With r²SCAN, we obtain for LiBaIn₂P₃ (lithium barium indium phosphide) (P6₃/mmc) a volume of 25.2 Å³/atom. Calculations on W2B (Cmcm) with r²SCAN yield a volume of 12.2 Å³/atom. As measured, W2B (I4/mcm) has a volume of 12.26 Å³/atom (diffraction).